Simulation summary

## Tm2Rh3Ge [R-3m]
r2SCAN results
remark: 4f moments left out
magnetization M: 0.0 μB/atom

## rosiaite-type manganese antimonate
r2SCANh results
magnetization M: 0.0 μB/atom
experiment: saturation moment per atom = 0.5444 μB (powder, in a saturating field, 2.4 K, pulsed-field magnetisation up to 25 T)

## GeInSbSi [Cc]
r2SCAN results
magnetization M: 0.0 μB/atom

## As3Bi2O12Sb3 [Pc]
r2SCAN results
magnetization M: 0.0 μB/atom

## BeHgS2 [I-42d]
r2SCAN results
magnetization M: 0.0 μB/atom

## CsLa2O6Pa [P-3m1]
HSE06 results
magnetization M: 0.0 μB/atom

## LiSbF6 (lithium hexafluoroantimonate) [R-3]
r2SCAN results
magnetization M: 0.0 μB/atom

## Cu2InAlSe4 [I-4]
HSE06 results
magnetization M: 0.0 μB/atom

## SiC (silicon carbide) [P63]
HSEsol results
magnetization M: 0.0 μB/atom

## NaNiO4V [Imma]
r2SCAN results
magnetization M: 0.0 μB/atom

## SrAl2Si4S12 [P4/mcc]
r2SCAN+rVV10 results
magnetization M: 0.0 μB/atom

## Cs2HfS4SeZn2 [C2/c]
r2SCAN results
magnetization M: 0.0 μB/atom

## defect-spinel aluminium sulfide
vdW-DF3-opt2 results
magnetization M: 0.0 μB/atom

## Au4HfPd4Pt [Cmmm]
r2SCAN results
magnetization M: 0.0 μB/atom

## AlAs2Cd2GaS2 [P21]
r2SCAN results
magnetization M: 0.0 μB/atom

## Li4Mn11O24 [C2/m]
r2SCAN+U results
remark: the magnetic order is undecided
magnetization M: 0.8 μB/atom

## AgAlS4Zn2 [I-42m]
HSE06 results
magnetization M: 0.0 μB/atom

## Li2Mg2O9W2 [P3c1]
r2SCAN results
magnetization M: 0.0 μB/atom

## MoO3 [R3c]
r2SCAN+U results
magnetization M: 0.0 μB/atom

## BeCdSe2 [P41212]
r2SCAN+rVV10 results
magnetization M: 0.0 μB/atom

## Cu2NiSi [P21/m]
r2SCAN results
magnetization M: 0.0 μB/atom

## Ta2MoO8 [Cmcm]
r2SCAN+rVV10 results
magnetization M: 0.0 μB/atom

## AuPb2Rh [P-3m1]
r2SCAN results
magnetization M: 0.0 μB/atom

## Ag3As2O7 [P21/c]
r2SCAN results
magnetization M: 0.1 μB/atom

## GeNa2O24P6Sb2Sr [C2/m]
r2SCAN results
magnetization M: 0.0 μB/atom

## GeHgK2S4 [I-42m]
r2SCAN results
magnetization M: 0.0 μB/atom

## ordered CaSe0.5S0.5 [P3m1]
r2SCAN+rVV10 results
magnetization M: 0.0 μB/atom

## Zr2C (dizirconium carbide) [R-3m]
r2SCAN+rVV10 results
magnetization M: 0.0 μB/atom

## LuMn26Co27 [Pm-3m]
r2SCAN results
magnetization M: 2.0 μB/atom

## Ni2O8SrV2 [R-3]
r2SCAN+U results
magnetization M: 0.0 μB/atom

## GeLi2Sr [Pmmn]
r2SCAN results
magnetization M: 0.0 μB/atom

## Hf8N [P2/m]
r2SCAN results
magnetization M: 0.0 μB/atom